{"compound": "CrOCl", "space_group": "Pmmn", "system": "sheet, 2 layers", "method": "PBEsol+U", "largest spin moment on one atom [μB]": 3.010}
{"compound": "C", "space_group": "Fd-3m", "system": "neutral H interstitial, 54-atom cell", "method": "DFT-PBE", "largest spin moment on one atom [μB]": 0.416}
{"compound": "sillimanite (Al2SiO5)", "space_group": "Pnma", "system": "neutral Al vacancy (4-fold site), 32-atom cell", "method": "DFT-r2SCAN", "remark": "doubtful", "largest spin moment on one atom [μB]": 0.730}
{"compound": "CoZn3O4", "space_group": "Pm, No. 6", "method": "DFT-HSE06", "largest spin moment on one atom [μB]": 2.460}
{"compound": "InGa3Al2N6", "space_group": "Pm, No. 6", "system": "neutral vacancy on the Ga sublattice (VGa) (site 1 of 3), calculated in a cell of 24 atoms", "method": "DFT-PBEsol", "largest spin moment on one atom [μB]": 0.471}
{"compound": "Sr6In12PbAs11", "space_group": "P31m, No. 157", "method": "DFT-r2SCAN", "remark": "doubtful: the moment doesn't fit the electron count, so bands are partly filled on this k-mesh", "largest spin moment on one atom [μB]": 0.086}
{"compound": "TiVO4", "space_group": "Cm, No. 8", "method": "r²SCAN+rVV10", "largest spin moment on one atom [μB]": 1.027}
{"compound": "In2GaP2As", "space_group": "Imm2, No. 44", "system": "neutral native As interstitial (As(i)), calculated in a cell of 30 atoms", "method": "revPBE", "largest spin moment on one atom [μB]": 0.135}
{"compound": "cadmium selenochromite", "space_group": "I41/amd, No. 141", "method": "DFT-PBEsol", "largest spin moment on one atom [μB]": 2.951}
{"compound": "(001) wolframite-type nickel tungsten oxide surface", "system": "d_slab = 7.4 Å", "method": "revPBE", "largest spin moment on one atom [μB]": 1.587}
{"compound": "rutile VO2", "space_group": "P42/mnm", "system": "(100) surface, 4.5 Å film", "method": "r²SCAN+rVV10", "remark": "doubtful: differences from other cells or methods may come from unequal k-meshes, smearings or other settings", "largest spin moment on one atom [μB]": 0.819}
{"compound": "HfVO4", "system": "(110) surface slab, film thickness ca. 7 Å, Miller indices {100} referred to the underlying tetragonal lattice", "method": "DFT-PBE", "largest spin moment on one atom [μB]": 1.287}
{"compound": "NiO8ICl", "space_group": "R3, No. 146", "method": "r²SCAN+rVV10", "largest spin moment on one atom [μB]": 1.658}
{"compound": "monostrontium ruthenate", "space_group": "Pnma, No. 62", "method": "DFT-PBE", "remark": "doubtful: differences from other cells or methods may come from unequal k-meshes, smearings or other settings", "largest spin moment on one atom [μB]": 1.092, "experiment": "ordered moment = 1.4 μB (for Ru, neutron powder diffraction)"}
{"compound": "CrSnO4", "space_group": "Cmmm", "method": "HSEsol", "largest spin moment on one atom [μB]": 2.288}
{"compound": "Ge2CrMoTe6", "system": "two-dimensional structure", "method": "DFT-PBE", "largest spin moment on one atom [μB]": 2.922}
{"compound": "scheelite-type sodium rhenate(VII)", "system": "N on the O site (NO), 12.5% N-doped", "method": "DFT-r2SCAN", "remark": "doubtful", "largest spin moment on one atom [μB]": 0.524}
{"compound": "NiTiO2Br2", "space_group": "Pmm2, No. 25", "system": "two-dimensional structure, 1 monolayer", "method": "LDA+U", "largest spin moment on one atom [μB]": 1.610}
{"compound": "CeLaTe6", "space_group": "Amm2, No. 38", "method": "PBE+D3(BJ)", "largest spin moment on one atom [μB]": 0.564}
{"compound": "Mg3FeSi2O8", "space_group": "Pmc21", "method": "LAK", "largest spin moment on one atom [μB]": 3.669}
{"compound": "(100) GdPd2P2 surface", "space_group": "I4/mmm, No. 139", "system": "d_slab = 6.2 Å", "method": "DFT-r2SCAN", "largest spin moment on one atom [μB]": 7.187}
{"compound": "AlBN2", "space_group": "Cm, No. 8", "system": "neutral vacancy on the B sublattice (VB) (site 2 of 2), -0.5% biaxial epitaxial strain on (001) (ordered-phase indexing), 32-atom simulation cell", "method": "DFT-PBE", "remark": "doubtful", "largest spin moment on one atom [μB]": 0.572}
{"compound": "Li2TaNbO6", "space_group": "R3, No. 146", "system": "Mo on the Ta site (MoTa), 1 of 4 replaced", "method": "DFT-PBE", "remark": "doubtful", "largest spin moment on one atom [μB]": 0.668}
{"compound": "LaSO", "space_group": "Cmce, No. 64", "system": "N on the S site (NS), 12.5% N-doped", "method": "DFT-PBEsol", "largest spin moment on one atom [μB]": 0.317}
{"compound": "MoSiC2", "space_group": "P3m1, No. 156", "system": "Cr on the Mo site (CrMo) (site 2 of 2), 1 of 8 replaced", "method": "DFT-PBE", "remark": "doubtful", "largest spin moment on one atom [μB]": 1.201}
{"compound": "Ge2Sc2Te5", "space_group": "P-3m1", "system": "neutral H interstitial, 36-atom cell", "method": "rVV10", "remark": "doubtful", "largest spin moment on one atom [μB]": 0.584}
{"compound": "InGa4P5", "space_group": "Cm, No. 8", "system": "neutral vacancy on the Ga sublattice (VGa) (site 3 of 4), calculated in a cell of 30 atoms", "method": "DFT-PBE", "largest spin moment on one atom [μB]": 0.109}
{"compound": "ScVTa2O8", "space_group": "Imm2, No. 44", "method": "SCAN", "largest spin moment on one atom [μB]": 1.808}
{"compound": "Mn6AlGaC2", "space_group": "Fm-3m", "method": "DFT-PBE", "largest spin moment on one atom [μB]": 1.336, "energy of mixing from Mn3AlC and Mn3GaC in the Pm-3m structure [meV/atom]": 0.098}
{"compound": "ScAgP2S6", "space_group": "P-31c", "system": "Ca substituting for Sc, 1 in 4", "method": "r²SCAN+D3(BJ)", "largest spin moment on one atom [μB]": 0.200}
{"compound": "tolbachite (copper dichloride)", "space_group": "C2/m, No. 12", "system": "two-dimensional structure, 3-layer slab", "method": "LDA (VWN)", "largest spin moment on one atom [μB]": 0.000}
{"compound": "CsCrAs2Te7", "space_group": "C2, No. 5", "method": "DFT-PBE", "remark": "doubtful: the run may have ended in a false, metastable or unconverged electronic or spin state", "largest spin moment on one atom [μB]": 0.108}